DFT results

We ran SevenNet-l3i5 (machine-learned potential) on LiSrIrH6 [F-43m] (remark: without LO-TO splitting) and found that its top optical phonon is 2198 cm⁻¹.

We ran HSE06 hybrid DFT on Al2AsSb [R3m] (-1% uniaxial strain along [11-20]) and found that its theoretical smallest direct gap is 1.111 eV.

When PdCu4 [I4/m, no. 87] (uniaxial ε_[001] = +2.25%, ε_⊥ = 0) is calculated with MACE-MPA-0 (machine-learned potential), the energy relative to the unstrained cell is 3.388 meV/atom and the uniaxial stress, positive in tension is 3.679 GPa.

We ran MACE-MPA-0+D3(BJ) (machine-learned potential) on ZrSe2I2 [C2/m, no. 12] (remark: without LO-TO splitting) and found that its top optical phonon is 283 cm⁻¹.

We ran HISS on Ba2BiSbO6 [R-3, no. 148] and found that its volume is 15.4 Å³ per atom. When it is measured, the volume is 15.66 Å³/atom (diffraction).

When Zn2AuCu [P4/mmm, no. 123] is calculated with DFT (PBEsol), the bulk modulus is 139 GPa.

We ran mTASK on ScGe2GaSeS4 [Cm, no. 8] (remark: doubtful: the gap is so narrow that the bands may be crossed or inverted) and found that its theoretical smallest direct gap is 0.989 eV.

We ran r2SCAN+rVV10 on MgAu2F8 [C2/m, no. 12] and found that its volume is 13.4 Å³ per atom. In the lab, MgAu2F8 (P21/c) shows a volume of 14.02 Å³/atom (diffraction).

We ran HSE12s on Sc2HfIr2 [P-3m1, no. 164] and found that its density of states within about 0.2 eV of the Fermi level is 0.534 states/eV per atom, its shear modulus (Hill average) is 57.31 GPa, its Young's modulus (Hill average) is 152.0 GPa, its elastic constant C11 is 229.7 GPa, its elastic constant C12 is 113.0 GPa and its elastic constant C13 is 115.0 GPa.

When molybdenum monoarsenide (MoAs) [P63/mmc, no. 194] is calculated with r2SCAN-L, the theoretical band gap is 0.00 eV.

When MgSb2 [Immm] is calculated with HSE06 hybrid DFT, the theoretical band gap is 0.00 eV.

When YNbSn [P4/nmm, no. 129] is calculated with r2SCAN meta-GGA, the volume is 24.0 Å³ per atom.

We ran r2SCAN meta-GGA on Sr2PtH4 [I4/mmm, no. 139] (under biaxial strain of -1% in the (001) plane) and found that its volume is 14.5 Å³ per atom.

We ran MACE-MPA-0 (machine-learned potential) on TiNbPd2 [P4/mmm, no. 123] and found that its elastic constant C44 is 81.27 GPa and its Poisson's ratio (Hill average) is 0.362.

We ran r2SCAN meta-GGA on HfPdIn [P63/mmc, no. 194] and found that its resistivity at 300 K is 25.4 μΩ cm.

When PdCu3 [Cmcm, no. 63] is calculated with PET-OMat-S (machine-learned potential), the energy of formation is -0.07 eV per atom.

We ran r2SCAN+D3(BJ)-ATM on K2TiCl2I4 [C2/m, no. 12] (remark: doubtful) and found that its mean electronic relative permittivity is 4.663 and its long-wavelength refractive index (mean over directions) is 2.159.

We ran MS0 on ZnPdAu6 [I4/mmm] and found that its energy of formation is -0.14 eV per atom.

We ran DFT (PBEsol) on PtRu3 [Pm-3m, no. 221] (using the PtCu3 cell parameters) and found that its electron-phonon coupling constant λ is 0.418 and its electrons' mean free path at 300 K is 9.092 nm.

When A15 Nb3Si is calculated with HSE06 hybrid DFT, the density of states within about 0.4 eV of the Fermi level is 0.911 states/eV per atom.

When TiPdSn [P63/mmc] is calculated with HSE12, the density of states within about 0.2 eV of the Fermi level is 0.525 states/eV per atom.

When In2PAs [P21/m] is calculated with r2SCAN meta-GGA, the density is 5.081 g/cm³, the mean distance to the nearest neighbour is 2.457 Å, the lattice constant a is 7.336 Å, the lattice constant b is 4.236 Å, the lattice constant c is 7.467 Å and the β of the conventional cell is 109.1 °.

When LaMgAsO [P4/nmm, no. 129] is calculated with r2SCAN+rVV10, the volume is 20.2 Å³ per atom.

We ran HSE06 hybrid DFT on Ti [P6/mmm] (+0.75% uniaxial strain along [0001]) and found that its density of states within about 0.2 eV of the Fermi level is 0.447 states/eV per atom, its mean Fermi velocity is 2.234 10⁵ m/s, its energy relative to the unstrained cell is 1.040 meV/atom and its uniaxial stress, positive in tension is 2.177 GPa.

We ran DFT (PBEsol) on Cs2NaInBr2Cl4 [I4/mmm, no. 139] and found that its highest zone-centre vibration of the computed cell is 258.1 cm⁻¹.

We ran r2SCAN meta-GGA on Ge5SSe2Te2 [R3m, no. 160] (remark: doubtful: it relaxed to a cell whose proportions differ from the given one's by over 8%; without LO-TO splitting) and found that its top optical phonon is 244 cm⁻¹.

We ran HSE03 on AsSAt [P21/m, no. 11] and found that its theoretical smallest direct gap is 1.652 eV and its hole mass (harmonic mean over directions) is 0.544 m_e.

When germanium diiodide (GeI2) [R-3m, no. 166] is calculated with r2SCAN+rVV10 (remark: without LO-TO splitting), the top optical phonon is 173 cm⁻¹.

We ran r2SCAN+rVV10 on LiSnAs [P3m1, no. 156] and found that its energy of formation is -0.37 eV per atom.

We ran HSE06+D3 on O1-NiO2 [P-3m1] (remark: doubtful: two programs disagree under rVV10) and found that its lattice constant c is 4.589 Å.

We ran AM05 on CaAg2In [Fm-3m, no. 225] and found that its density of states within about 0.2 eV of the Fermi level is 0.426 states/eV per atom.

We ran DFT (PBEsol) on indium monoxide (InO) [I4/mmm, no. 139] (pressurized to 4 GPa) and found that its volume is 17.3 Å³ per atom.